Ta4S9Br8 [I4mm] by HSE06 -> computed minimum vertical gap between the valence and conduction bands 1.87 eV, computed band gap including spin-orbit coupling 1.80 eV, computed direct band gap with SOC 1.85 eV
orthorhombic Pa2H2Te3 [Immm] by HSE06 -> computed minimum vertical gap between the valence and conduction bands 0.50 eV
tetragonal perovskite TiSnO3 by HSE06 -> computed minimum vertical gap between the valence and conduction bands 3.33 eV, computed band gap including spin-orbit coupling 2.13 eV, computed direct band gap with SOC 3.29 eV [measured: TiSnO3 (R-3): band gap 1.82 eV (powder, diffuse reflectance)]
cubic Sr4P2Te [Fd-3m] by HSE06 -> computed minimum vertical gap between the valence and conduction bands 2.09 eV, computed band gap including spin-orbit coupling 2.08 eV, computed direct band gap with SOC 2.08 eV
monoclinic beryllium manganese fluoride (Be2MnF6) [C2/c] by HSE06 -> computed minimum vertical gap between the valence and conduction bands 6.39 eV
triclinic EuV2O2F8 [P-1] by HSE06 -> computed minimum vertical gap between the valence and conduction bands 0.17 eV
trigonal platinum hafnium oxide (Pt2HfO6) [P-31m] by r2SCAN -> computed minimum vertical gap between the valence and conduction bands 2.09 eV, computed band gap including spin-orbit coupling 1.84 eV
monoclinic Ce(CN2)Cl [P2_1/m] by HSE06 -> computed minimum vertical gap between the valence and conduction bands 4.29 eV
rhombohedral strontium hafnium sulfide (SrHfS3) [R3c] by r2SCAN -> computed minimum vertical gap between the valence and conduction bands 1.80 eV, computed band gap including spin-orbit coupling 1.69 eV
trigonal lead neptunium iridium oxide (PbNpIrO6) [P-31c] by HSE06 -> computed minimum vertical gap between the valence and conduction bands 1.49 eV
monoclinic tin niobium oxide (Sn2Nb2O7) [C2/m] by HSE06 -> computed minimum vertical gap between the valence and conduction bands 2.75 eV, computed band gap including spin-orbit coupling 2.52 eV, computed direct band gap with SOC 2.73 eV [measured: Sn2Nb2O7 (Fd-3m): band gap 2.3 eV (powder, diffuse reflectance absorption edge)]
orthorhombic rubidium americium oxide (Rb5AmO4) [Pmmn] by HSE06 -> computed minimum vertical gap between the valence and conduction bands 1.81 eV
monoclinic K4Na2TeO6 [P2_1/c] by HSE06 -> computed minimum vertical gap between the valence and conduction bands 4.14 eV, computed band gap including spin-orbit coupling 4.15 eV, computed direct band gap with SOC 4.15 eV
Na2SrThBr8 [P2/m] by HSE06 -> computed minimum vertical gap between the valence and conduction bands 4.39 eV, computed band gap including spin-orbit coupling 4.31 eV, computed direct band gap with SOC 4.31 eV
orthorhombic potassium platinum telluride (K2PtTe2) [Immm] by HSE06 -> computed minimum vertical gap between the valence and conduction bands 2.20 eV, computed band gap including spin-orbit coupling 1.39 eV, computed direct band gap with SOC 2.05 eV
orthorhombic Li2B3O4F3 [P2_12_12_1] by HSE06 -> computed minimum vertical gap between the valence and conduction bands 8.51 eV, computed band gap including spin-orbit coupling 8.48 eV
monoclinic cesium thallium tungsten bromide (CsTl2WBr8) [P2/m] by HSE06 -> computed minimum vertical gap between the valence and conduction bands 0.23 eV
C12H14I2N2O8 [P-1] by r2SCAN+rVV10 -> computed minimum vertical gap between the valence and conduction bands 3.68 eV, computed band gap including spin-orbit coupling 3.64 eV
orthorhombic Na2NiSeS [Cmc2_1] by HSE06 -> computed minimum vertical gap between the valence and conduction bands 2.66 eV, computed band gap including spin-orbit coupling 2.13 eV
orthorhombic cesium copper zirconium sulfide (CsCuZrS3) [Cmcm] by HSE06 -> computed minimum vertical gap between the valence and conduction bands 1.52 eV, computed band gap including spin-orbit coupling 1.52 eV [measured: band gap 1.42 eV (diffuse reflectance)]
monoclinic C6H15N3O7 [P2_1] by HSE06 -> computed minimum vertical gap between the valence and conduction bands 5.75 eV, computed band gap including spin-orbit coupling 5.73 eV
monoclinic scandium indium plutonium telluride (Sc2In3PuTe6) [C2/m] by HSE06 -> computed minimum vertical gap between the valence and conduction bands 0.40 eV
cubic NaBaBiZrO6 [F-43m] by HSE06 -> computed minimum vertical gap between the valence and conduction bands 3.05 eV, computed band gap including spin-orbit coupling 3.07 eV, computed direct band gap with SOC 3.10 eV
triclinic C14H12Cl2OS [P1] by r2SCAN+rVV10 -> computed minimum vertical gap between the valence and conduction bands 3.69 eV
cubic ordered Mg0.75Zn0.25O [P-43m] by HSE06 -> computed minimum vertical gap between the valence and conduction bands 4.45 eV, computed band gap including spin-orbit coupling 4.45 eV
monoclinic francium cerium fluoride (Fr5Ce2F12) [C2/m] by HSE06 -> computed minimum vertical gap between the valence and conduction bands 0.16 eV
orthorhombic potassium lithium gallium arsenide (K2LiGaAs2) [Cmce] by HSE06 -> computed minimum vertical gap between the valence and conduction bands 1.58 eV, computed band gap including spin-orbit coupling 1.50 eV
LiTiON [Pmmn] by HSE06 -> computed minimum vertical gap between the valence and conduction bands 2.23 eV, computed band gap including spin-orbit coupling 2.23 eV
monoclinic mercury plutonium bromide (HgPuBr6) [C2/m] by r2SCAN+rVV10 -> computed minimum vertical gap between the valence and conduction bands 0.80 eV, computed band gap including spin-orbit coupling 0.87 eV
triclinic C8H9CoNO6 [P-1] by HSE06 -> computed minimum vertical gap between the valence and conduction bands 3.70 eV
orthorhombic CuTa2O6 [Pmmm] by r2SCAN+U -> computed minimum vertical gap between the valence and conduction bands 1.90 eV, computed band gap including spin-orbit coupling 1.72 eV [measured: CuTa2O6 (phase not stated): band gap 2.4 eV (approximate)]
BaY2O4 [Cmcm] by HSE06 -> computed minimum vertical gap between the valence and conduction bands 4.44 eV, computed band gap including spin-orbit coupling 4.40 eV